First-principles data

When the (0001) facet of Mg₃Au [P6₃/mmc, #194] (4.2 Å film) is calculated with PBE (remark: doubtful: it includes the strain energy of another functional's geometry), the surface energy σ is 0.8 J/m².
We ran PBEsol on the (112̄0) facet of RbO₃Cl [R3m, #160] (12.1 Å film) and found that its electron affinity χ is 1.8 eV.
We ran PBE on the (010) surface of Ge4SSeTe2 [Cm] (6.0 Å film) (remark: doubtful: it includes the strain energy of another functional's geometry) and found that its surface energy σ is 0.3 J/m².
When a neutral vacant lutetium site in zircon-type lutetium orthovanadate (36-atom cell) is calculated with r2SCAN, the net spin magnetisation per cell is 3 Bohr magnetons and the largest atomic spin magnetic moment is 0.364 Bohr magnetons.
We ran MACE-MPA-0 (machine-learned potential) on the (100) facet of C54 titanium digermanide (5.0 Å film) and found that its surface energy σ is 1.4 J/m².
We ran MACE-MPA-0 (machine-learned potential) on CrMoN2 [P3m1] and found that its B0 is 365 GPa.
We ran HSE06@PBE on the (010) facet of orthorhombic cadmium diphosphide (11.0 Å film) and found that its calculated smallest direct gap is 1.513 eV. As measured, bulk CdP2 (P43212) has a band gap of 2.02 eV (single crystal, 293 K).
We ran PBEsol on the (112̄0) facet of NiAs-type chromium antimonide [P6₃/mmc, #194] (3.9 Å film) and found that its average distance from each atom to its closest neighbor is 2.664 Å, its extent of the slab's atomic coordinates along the surface normal is 2.915 Å and its shortest interatomic distance is 2.664 Å.
When Cr substituting for Sn in Cd2Sn2GeO8 [P-1] (1 in 4) is calculated with r2SCAN, the net spin magnetisation per cell is 1.998 Bohr magnetons and the largest atomic spin magnetic moment is 2.100 Bohr magnetons.
When Mg substituting for In (4-fold site) in In2S3 [Cc] (25% Mg) is calculated with r2SCAN, the net spin magnetisation per cell is 1 Bohr magnetons and the largest atomic spin magnetic moment is 0.370 Bohr magnetons.
We ran HSE06 on In₄Ga₂As₃P₃ [P1, #1] and found that its calculated E_gap is 1.0 eV.
When the (100) surface of rutile VO2 [P42/mnm] (11.3 Å film) is calculated with PET-OMat-S (machine-learned potential), the surface energy σ is 1.0 J/m².
We ran MACE-MPA-0+D3(BJ) (machine-learned potential) on a free-standing 2D crystal of BiSbSeTe₂ [R3m, #160] (2 layers) and found that its cleavage energy is 0.4 J/m².
We ran PBEsol on a free-standing 2D crystal of MnBiSbTe₄ and found that its lattice parameter a is 4.225 Å and its height difference Δz between the highest and lowest atoms is 10.66 Å.
When a free-standing 2D crystal of Al₃BP₄ is calculated with PET-OMat-S+D3(BJ) (machine-learned potential), the mean in-plane stiffness (2D Young's modulus) is 66.62 N/m.
When ordered GeTe₀.₅Se₀.₅ [Pmc2₁, #26] is calculated with vdW-DF-cx (remark: doubtful), the me* is 0.24 m₀.